When a two-dimensional (2D) nanosheet of SnGeSSe (+1% biaxial strain in its plane) is calculated with PW91 (remark: doubtful), the ionization potential (IP) is 4.93 eV.

When HgS (space group P63mc, #186) (started as P63mc (form 2)) is calculated with r2SCAN+D3(BJ), the ΔHf is -0.23 eV/atom. Experimentally, HgS (α (cinnabar), P3121) has a formation enthalpy of -58.2 kJ/mol (298 K).

When HfZrTiN3 (space group P-6m2, #187) (-0.5% biaxial strain in the (0001) plane) is calculated with GGA-PBE, the out-of-plane strain normal to (0001) is 0.199 %.

When PbZrO2Se (space group P4mm, #99) (-2% biaxial strain in the (100) plane) is calculated with PBE0@PBE, the calculated bandgap energy is 3.48 eV.

We ran r²SCAN on In3GaSe4 (space group Cmmm, #65) (-1.5% uniaxial strain along [001]) and found that its a-axis lattice constant is 8.256 angstrom, its b is 11.71 angstrom, its cell length c is 4.025 angstrom, its mass per unit volume is 6.234 g/cm3, its mean nearest-neighbour (NN) spacing is 2.868 angstrom and its shortest center-to-vertex distance in the Ga coordination polyhedron is 2.938 angstrom.

We ran GGA-PBEsol on TaN (space group P63mc, #186) and found that its mean atomic volume is 12.8 A^3/atom. As measured, TaN (P6/mmm) has a volume of 11.31 Å³/atom (diffraction).

When Al4SeS3 (space group P3m1, #156) is calculated with PBE+D3(BJ), the bulk modulus is 34 GPa.

We ran GGA-PBEsol on D019 Ti3Sn and found that its mean atomic volume is 17.3 A^3/atom.

We ran PBE+D3(BJ) on WVS3Se (space group P3m1, #156) and found that its electronic density of states near the Fermi level (within about 0.4 eV) is 0.293 states/eV per atom, its spin polarization near the Fermi level is -13.42 % and its largest on-site spin moment is 0.709 μB.

When WS3 (space group P6/mmm, #191) is calculated with r²SCAN, the electronic density of states near the Fermi level (within about 0.4 eV) is 0.485 states/eV per atom.

When YNbO4 (space group P2/c, #13) is calculated with WC, the ΔHf is -3.32 eV/atom.

When CuZrWO6 (space group P42nm) (+2% biaxial strain in the (110) plane, other dimensions held) is calculated with GGA-PBEsol (remark: doubtful), the magnetic moment is 0.11 μB/atom.